Computed values

Calculations on tetragonal spinel magnesium manganite with r²SCAN yield a net spin moment of 0.0 Bohr magnetons per atom. In experiments on MgMn2O4 (phase not stated), the saturation moment per atom is 0.029 μB (4.2 K, approximate).
Calculations on monoclinic N2O11Sr2Ti6 (space group Cm, monoclinic) with HSE06 yield a calculated E_gap of 3.1 eV.
With HSE06, we obtain for orthorhombic NaP2S6Sc (space group Fdd2, orthorhombic) a calculated minimum direct band gap of 3.86 eV, a ρ of 2.06 g/cm^3 and an energy relative to the most stable decomposition products of -41 meV per atom.
Calculations on hexagonal Hf2InB (hafnium indium boride) (space group P6_3/mmc, hexagonal) (no spin) with r²SCAN yield an E_form of -0.5 eV/atom.
Calculations on a (210)-oriented surface of cubic AgPd5Se8 (silver palladium selenide) (space group F-43m, cubic) with r²SCAN yield a surface energy of 0.6 J m⁻².
Calculations on a (01-18)-oriented surface of rhombohedral ScHfNb2C4 (scandium hafnium niobium carbide) (space group R-3m, rhombohedral) with r²SCAN yield a surface energy of 1.6 J m⁻².
With HSE06 with spin-orbit coupling, we obtain for calcite-type gallium borate a HSE06 direct–fundamental gap difference including SOC of 0.00 eV and a HSE06 band gap reduction due to spin-orbit coupling of 0.01 eV.
Calculations on the (100) surface of Ti5FeSb2 (space group I4/mcm) with RPBE yield a RPBE ΔE_ads(*H) of -0.86 eV.
With r²SCAN+U, we obtain for rhombohedral Zn7Ni8SnO16 (zinc nickel tin oxide) (space group R-3m, rhombohedral) a calculated E_gap of 0.9 eV.
Calculations on a (110)-oriented surface of cubic NaPd3S4 (sodium palladium sulfide) (space group Pm-3n, cubic) with r²SCAN yield a surface energy of 0.7 J m⁻².
With the study of a defect (r²SCAN, along one configuration coordinate), we obtain for S-site P in tetragonal Cd5OS4 (space group I-4m2, tetragonal) a defect Huang-Rhys factor S of 10.5 and an acceptor emission bandwidth at RT of 0.31 eV.
With PBEsol against the same mixture relaxed again, we obtain for monoclinic La2Pd2Ge (lanthanum palladium germanide) (space group C2/c, monoclinic) (compare: mixture) a PBEsol decomposition energy ΔE_decomp (compound minus competing-phase mixture) of 32 meV per atom.
Calculations on hexagonal Ce-Ni-Zn compound CeNi4Zn(10-11) surface (space group P-6m2, hexagonal) with r²SCAN yield a surface energy of 1.7 J m⁻².
Calculations on Cu2MgSiSe3S (space group Cm) with a search for surface states (r²SCAN) yield a calculated extent of unoccupied surface states into the band gap of 0.00 eV, a calculated in-gap extent of occupied surface states above the bulk VBM of 0.00 eV and a calculated combined extension of occupied and unoccupied surface states into the gap of 0.00 eV.
With r²SCAN, we obtain for the (110) surface of TaTc (space group Pm-3m) a r²SCAN adsorption energy of H of -0.98 eV, a r2SCAN-calculated adsorption energy E_ads for OH of -1.818 eV and an atomic hydrogen adsorption energy minus OH adsorption energy from the r²SCAN meta-GGA of 0.84 eV.
With r²SCAN+rVV10, we obtain for Zn2SeS (space group P-4m2) a particle elongation (Gibbs–Wulff construction) of 1, a degree of flatness of the equilibrium particle shape of 1.01, a largest {hkl} Wulff area fraction of 67 %, a ⟨γ⟩_Wulff of 0.609 J m⁻², a formation energy of a 5 nm nanoparticle of -0.786 eV/atom and a sphericity of the Wulff shape of 0.91.
With r²SCAN, we obtain for monoclinic Ba2Cu2ThTe5 (barium copper thorium telluride) (space group C2/m, monoclinic) a net spin moment of 0.0 Bohr magnetons per atom.
Calculations on orthorhombic Li-La-Al compound Li2La3Al9 (space group Immm, orthorhombic) with r²SCAN yield a bulk modulus B_0 of 62 GPa.
With HSE06 with spin-orbit coupling, we obtain for rhombohedral YScSe2 (yttrium scandium selenide) (space group R3m, rhombohedral) a HSE06 band gap reduction due to spin-orbit coupling of 0.00 eV.
Calculations on trirutile Cr2O6W(110) surface with r²SCAN (remark: with the H2O split) yield a ΔE_ads(H2O) at a metal/metalloid cation site of -2.44 eV.
Calculations on rhombohedral C2SeY4 (space group R-3m, rhombohedral) with rev-vdW-DF2 yield a volume of 22 Å³/atom.
With r²SCAN, we obtain for the (211) surface of HfSn15O32 (space group Fmmm) a surface energy of 1.7 J m⁻².
Calculations on RaCu (space group P63/mmc) with r²SCAN+rVV10 yield a bulk modulus B_0 of 17 GPa.
With the study of a defect (r²SCAN, against HSE06's band edges), we obtain for interstitial Cu in Bi3InO6 (space group R-3) a mid-gap defect formation energy in the most favourable chemical-potential limit of 1.52 eV and a formation energy of the interstitial with the Fermi level at midgap, referenced to the pure element of 1.52 eV.
With r²SCAN, we obtain for orthorhombic La2ZrO5 (lanthanum zirconium oxide) (space group Pnma, orthorhombic) a bulk modulus B_0 of 120 GPa.
Calculations on a (211)-oriented surface of tetragonal Ag2HgSnTe4 (silver mercury tin telluride) (space group I-42m, tetragonal) with r²SCAN+rVV10 yield a surface energy of 0.4 J m⁻².
With r²SCAN, we obtain for monoclinic Hf4Zn2O (hafnium zinc oxide) (space group C2/m, monoclinic) a bulk modulus B_0 of 148 GPa.
Calculations on scheelite-type zirconium germanate with r²SCAN+rVV10 yield an E_form of -2.9 eV/atom.
Calculations on Zr6Pd7Al16 (space group Fm-3m) with r²SCAN+rVV10 yield a shear modulus G of 92 GPa and an elastic modulus of 227 GPa.
Calculations on orthorhombic yttrium oxytungstate (space group P2_12_12_1, orthorhombic) with HSE06 yield a calculated E_gap of 5.0 eV.
Calculations on Th3P4-type As4Th3 (start: HSE06) with GW (G₀W₀@HSE06) yield a calculated E_gap of 0.6 eV. As measured, As4Th3 (I-43d) has a band gap of 0.43 eV (experimental value quoted from the Gmelin handbook).
Calculations on Sr2Pt5Cu5 (space group Cmmm) with r²SCAN yield a net spin moment of 0.0 Bohr magnetons per atom.